Simulation summary

The (001) facet of GeSi₃ in C2/m (hydrogen-terminated film, 6.7 Å thick) was studied in PBE, where its z_max − z_min of the non-H nuclei in the slab equals 5.356 Å and its minimum interatomic distance excluding H atoms equals 2.371 Å.
Within LDA, a sheet of TiSSe in P63mc (3 layers) (remark: doubtful) is found to have a workfunction of 5.68 eV.
Within LDA, V_Al⁰ (4-fold site) in Al₂NP in P3m1 (36-atom supercell, referenced to the pure elements) (remark: doubtful: it includes the strain energy of another functional's geometry) is found to have a formation energy E_f of 2.85 eV.
Within PBEsol, the (010) facet of TiTa₂NbO₈ in Imm2 (10.3 Å slab) is found to have a workfunction of 3.80 eV.
A neutral Li interstitial in LiBiF6 in R-3 (32-atom cell) was studied in HSE06@PBE, where its calculated max. energy gap near EF equals 5.502 eV, its calculated occupied-unoccupied gap equals 1.117 eV, its net spin magnetization integrated over the cell equals 0.986 μ_B and its largest atomic spin magnetic moment equals 0.201 μ_B.
Within RPBE, Pb_Ba (site 1 of 2) in Ba₃HfTi₂O₉ in Pmm2 (substituted fraction x = 1/6) (remark: doubtful: it includes the strain energy of another functional's geometry) is found to have an energy of substitution of 3.59 eV.
Within TPSS, the (110) facet of tetragonal SiS₂ in I4̄2d (7.6 Å slab) (remark: doubtful: it includes the strain energy of another functional's geometry) is found to have a surface formation energy of 0.54 J m-2.
An ultrathin sheet of As₂Te₃ in C2/m (2 layers thick) was studied in PBE+D3(BJ), where its cleaving energy equals 0.60 J m-2.
Within r2SCAN, Zr_Ti⁰ (site 1 of 2) in Zr₃Ti₄N₇ in C2/m (42-atom supercell, referenced to the pure elements) is found to have a formation energy E_f of 0.03 eV.
Within MACE-MPA-0 (machine-learned potential), MoGeSi in Cmmm is found to have a formation energy of -0.30 eV atom⁻¹.
BaSrTiSnO₆ in Pmmm was studied in PBEsol, where its volume per atom equals 13.0 Å3/atom.
The (010) facet of SiO₂ in Cc (8.7 Å slab) was studied in HSE06@PBE, where its calculated minimum vertical band gap equals 3.656 eV. Experiment gives bulk SiO2 (P42/mnm) an optical gap of 8.75 eV (single crystal, 290 K, optical absorption threshold).
HfZr₄O₁₀ in I4/m was studied in MACE-MPA-0 (machine-learned potential), where its volume per atom equals 11.3 Å3/atom.
Within LDA, Cu₂GaBSe₄ in I4̄ is found to have a formation energy of -0.29 eV atom⁻¹.
A thin (001)-oriented layer of CoAl₂ (about 8 Å thick, with titanium in place of the outermost aluminum) was studied in PBE, where its density of states within about 0.2 eV of the Fermi energy equals 0.933 states/eV per atom, its spin polarization around the Fermi energy equals 84.90 % and its largest atomic spin magnetic moment equals 1.190 μ_B.
Within LDA, a sheet of HfZrTiS6 in R3 (2 layers) is found to have a CBM effective mass of 0.53 mₑ.